Computed values

r²SCAN+rVV10 gives Ni$_5$Se$_2$Si [#139] a ΔE$_f$ of -0.42 eV per atom.

r²SCAN+rVV10 gives F$_6$HgRbSc [#47] a ΔE$_f$ of -3.08 eV per atom.

r2SCAN predicts that SrCaZr2O6 [P21/m] has a net magnetization of 0.00 Bohr magnetons per atom.

r2SCAN predicts that NaO$_8$V$_7$ [#225] has a calculated density of 5.34 g cm⁻³, a cohesive energy of 5.79 eV per atom and an electronic density of states at the Fermi level N(E$_F$) of 0.68 per eV per atom.

r2SCAN predicts that MgO$_6$TeTh [#149] has a ΔE$_f$ of -2.59 eV per atom.

r2SCAN gives Al$_3$GdPt [#107] a calculated density of 7.48 g cm⁻³, a cohesive energy of 4.97 eV per atom and an electronic density of states at the Fermi level N(E$_F$) of 0.42 per eV per atom.

r2SCAN predicts that CPV$_2$ MAX phase [#194] has a G of 164 GPa and a modulus of elasticity in tension of 400 GPa.

PBE predicts that cesium telluride (Cs$_2$Te) [#129] has a net magnetization of 0.00 Bohr magnetons per atom.

r²SCAN+rVV10 predicts that Cu$_2$O$_3$Tl$_2$ [#12] has a net magnetization of 0.00 Bohr magnetons per atom.

PBE gives PrBe2Si2 [I4/mmm] (remark: 4f moments left out) a net magnetization of 0.00 Bohr magnetons per atom.

r²SCANh predicts that Ac$_3$NaS$_7$Sn [#173] has a calculated direct band gap of 3.44 eV, a calculated band gap with SOC of 3.25 eV, a calculated density of 5.63 g cm⁻³ and a formation energy ΔE$_{cp}$ relative to the most competing phases of -27 meV/atom.

r2SCAN gives BePbPd$_6$ [#123] a calculated density of 11.67 g cm⁻³, a formation energy ΔE$_{cp}$ relative to the most competing phases of 130 meV/atom, a cohesive energy of 4.12 eV per atom and an electronic density of states at the Fermi level N(E$_F$) of 0.40 per eV per atom.

r²SCAN+rVV10 gives Na6SbSI [F-43m] a volume per atom of 29.0 Å³ per atom.

In experiments on YH3 (P-3c1), the volume is 9.57 Å³/atom (diffraction). r2SCAN gives yttrium trihydride (YH$_3$) [#221] a volume per atom of 19.1 Å³ per atom.

RPBE against the same mixture predicts that Al$_3$NiZr$_2$ [#194] (compare: mixture) has a ΔE$_{RPBE}$ vs. competing-phase mixture of 9 meV/atom.

Measurements on Ag2Te (P21/c) find a formation enthalpy of -37.2 kJ/mol (298 K). PBE predicts that silver telluride (Ag$_2$Te) [#194] has a ΔE$_f$ of 0.09 eV per atom.

r2SCAN predicts that CuNa$_2$Se$_4$Ta [#111] has an ε$_∞$ (r2SCAN) of 3.17.

r2SCAN gives ScInF6 [R-3] a K$_0$ of 13 GPa.

r²SCAN+rVV10 gives HfO$_7$STe [#143] a calculated density of 4.91 g cm⁻³ and a cohesive energy of 5.30 eV per atom.

r2SCAN gives BeMnZr [#63] (non-spin-polarized) a ΔE$_f$ of 0.00 eV per atom.

r2SCAN predicts that Al$_3$HfMoZr$_2$ [#187] has a calculated band gap of 0.00 eV.

r2SCAN predicts that YCuO3 [R3m] has a volume per atom of 12.2 Å³ per atom.

the Bethe-Salpeter equation (on r²SCAN's bands) gives Si2O3(OH)2·2H2O [Cc] a Bethe-Salpeter binding energy E$_b$ of the first singlet exciton of 1.658 eV, a first bright exciton energy above S$_1$ of 7 meV, an energy of the first non-dark singlet exciton relative to the lowest singlet of 0.000 meV, a first bright exciton's total oscillator strength of 0.19 per nm³, a first bright exciton's oscillator strength in its most strongly absorbed polarisation of 0.6 per nm³ and an exciton singlet–triplet splitting of 261.4 meV.

r2SCAN predicts that Pt$_2$SiTh [#62] has a net magnetization of 0.00 Bohr magnetons per atom.